{"compound": "BaGa2TeO6", "space_group": "C2/c", "method": "r²SCAN", "volume [Å³/atom]": 15.6}
{"compound": "KLi2OsBr8", "space_group": "P-1", "method": "r2SCAN+rVV10", "volume [Å³/atom]": 29.4}
{"compound": "Sc3Au2Hg3", "space_group": "P-62m", "method": "r²SCAN", "volume [Å³/atom]": 20.6}
{"compound": "Mo2NiRh6", "space_group": "C2/m", "method": "r²SCAN", "volume [Å³/atom]": 13.7}
{"compound": "Hg5Tl2Te", "space_group": "Cm", "method": "r²SCAN", "volume [Å³/atom]": 30.6}
{"compound": "CeIrGeH", "space_group": "P-6m2", "method": "r²SCAN", "volume [Å³/atom]": 15.6}
{"compound": "Y2Pd8As", "space_group": "P4/mmm", "method": "r²SCAN", "volume [Å³/atom]": 17.0}
{"compound": "LiBa2LaTe4", "space_group": "P2/m", "method": "r2SCAN+rVV10", "volume [Å³/atom]": 37.5}
{"compound": "PdRuF6", "space_group": "P-31c", "method": "r²SCAN", "volume [Å³/atom]": 13.0}
{"compound": "AgBiOS", "space_group": "Pcca", "method": "r²SCAN", "volume [Å³/atom]": 18.1}
{"compound": "NaBa4Bi3O", "space_group": "I4/mcm", "method": "r2SCAN+rVV10", "volume [Å³/atom]": 36.1}
{"compound": "Mg2NiH4", "space_group": "C2/c", "method": "r²SCAN", "volume [Å³/atom]": 9.5, "measured": "Mg2NiH4 (C2/m): volume 9.81 Å³/atom (diffraction)"}
{"compound": "MnAl2I6Cl2", "space_group": "C2/m", "method": "r2SCAN+U+rVV10", "volume [Å³/atom]": 36.5}
{"compound": "TlCdAsCl6", "space_group": "P312", "method": "r2SCAN+rVV10", "volume [Å³/atom]": 29.0}
{"compound": "BaCu2Si", "space_group": "Pmmn", "method": "r²SCAN", "volume [Å³/atom]": 21.1}
{"compound": "HgSn3SbAs", "space_group": "P21/m", "method": "r2SCAN+rVV10", "volume [Å³/atom]": 26.4}
{"compound": "Sr2PuO4", "space_group": "Pbam", "method": "r2SCAN+U", "volume [Å³/atom]": 16.2}
{"compound": "SrPdRhO6", "space_group": "P312", "method": "r²SCAN", "volume [Å³/atom]": 13.8}
{"compound": "CeZnSn", "space_group": "P63/mmc", "method": "r²SCAN", "volume [Å³/atom]": 25.5}
{"compound": "Cr2SnTe4", "space_group": "Fd-3m", "method": "r2SCAN+rVV10", "volume [Å³/atom]": 29.8}
{"compound": "LaAu9Bi2", "space_group": "R-3m", "method": "r²SCAN", "volume [Å³/atom]": 21.3}
{"compound": "La2Ni3ZnSb4", "space_group": "P-4m2", "method": "r²SCAN", "volume [Å³/atom]": 21.0}
{"compound": "Mn3O2F4", "space_group": "C2/m", "method": "r2SCAN+U", "volume [Å³/atom]": 11.7}
{"compound": "Sr2AuAl4Si3", "space_group": "P-4m2", "method": "r²SCAN", "volume [Å³/atom]": 20.7}